First-principles data

Crystal	Space group	System	Theory	Remark	Result	expt.
TiPdAl	P6_3/mmc, No. 194	-	EAM (force field)	-	bulk modulus 93 GPa	-
Sc3GaO	Pmmm	-	HISS	-	density of states within about 0.2 eV of the Fermi level 0.371 states/eV per atom	-
Rb2AuCuSe2	C2/m, No. 12	uniaxially strained by +2% along [100]	DFT (r2SCAN)	-	lowest optical phonon at the zone centre (negative if imaginary) 28.34 cm⁻¹; mean electronic relative permittivity 4.417; long-wavelength refractive index (mean over directions) 2.102	-
NbWCN	Pm, No. 6	-	mTASK	-	density of states within about 0.2 eV of the Fermi level 0.088 states/eV per atom	-
L12 Ni3Sn	-	-	WC	without LO-TO splitting	highest zone-center phonon frequency 290 cm-1	-
ordered LiTa0.5Nb2.5O8	P1, No. 1	-	DFT (r2SCAN)	-	mean distance from Nb to its 6 nearest neighbours 2.010 Å	-
HfSnGe2O8	Pmmm, No. 47	-	DFT-PBEsol	-	formation energy -2.13 eV/atom	-
ordered Si0.5Ge0.5O2	P1, No. 1	-	DFT (r2SCAN)	-	volume 13.0 Å³/atom	-
CuNO3	R-3c, No. 167	-	DFT-PBEsol	-	elastic Debye temperature 370.5 K	-
Zn2AlPN4	I-4	-	hybrid DFT (HSE06)	-	computed smallest direct gap 5.035 eV; hole mass (harmonic mean over directions) 1.099 m_e	-
YPdIn	P-62m, No. 189	-	DFT-PBEsol	-	density of states within about 0.2 eV of the Fermi level 0.686 states/eV per atom	-
B4 MgSe	-	-	DFT-PBEsol	-	volume 26.2 Å³/atom	-
ordered In0.5Ga1.5CuO3	C2/m, No. 12	-	DFT (r2SCAN)	-	formation energy -1.46 eV/atom	-
NiGaO3	P6_3/mmc, No. 194	-	hybrid DFT (HSE06)	doubtful: the run may have ended in a false, metastable or unconverged electronic or spin state	density of states within about 0.2 eV of the Fermi level 0.146 states/eV per atom; spin polarisation near the Fermi level 100 %	-
ordered ZnS0.4Te0.6	I-4m2, No. 119	-	PBEsol+D3(BJ)	-	mean electron effective mass 0.11 m_e	-
open-framework Si (Si24)	-	-1% (010) biaxial strain	DFT-PBEsol	-	computed band gap 0.37 eV	unstrained Si (Si24, orthorhombic, Cmcm): band gap 1.3 eV (direct, approximate value)
gray antimony (Sb)	-	-	hybrid DFT (HSE06)	-	volume 31.2 Å³/atom	volume 30.14 Å³/atom (diffraction)
CdGa2Se2	R-3m	-	PET-OMat-S (machine-learned potential)	without LO-TO splitting	highest zone-center phonon frequency 293 cm-1	-
Ta2ZrN3	P-62c, No. 190	-	DFT (r2SCAN)	-	density 11.45 g/cm³; mean distance to the nearest neighbour 2.093 Å; lattice constant a 5.284 Å; lattice constant c 5.943 Å; mean distance from the Zr site to its 6 nearest neighbours 2.215 Å	-
BaInN	P4/nmm, No. 129	-	WC	-	density of states within about 0.2 eV of the Fermi level 0.277 states/eV per atom; shear modulus (Hill average) 28.56 GPa; Young's modulus (Hill average) 72.92 GPa; elastic constant C11 83.82 GPa; elastic constant C12 30.88 GPa; elastic constant C13 32.97 GPa	-
ordered Ba0.5Sr0.25Ca0.25S	P2/m, No. 10	-	MS-B86bl	-	volume 29.9 Å³/atom	-
rock-salt HfN	Fm-3m, No. 225	-	DFT (r2SCAN)	-	density of states within about 0.2 eV of the Fermi level 0.296 states/eV per atom; mean Fermi velocity 11.15 10⁵ m/s	-
HfAgGe	P-6m2, No. 187	-	rSCAN	doubtful: it includes the strain energy of another functional's geometry	formation energy -0.18 eV/atom	-
SnCuGe	F-43m, No. 216	-	DFT (LDA)	-	lowest optical phonon at the zone centre (negative if imaginary) 124.3 cm⁻¹	-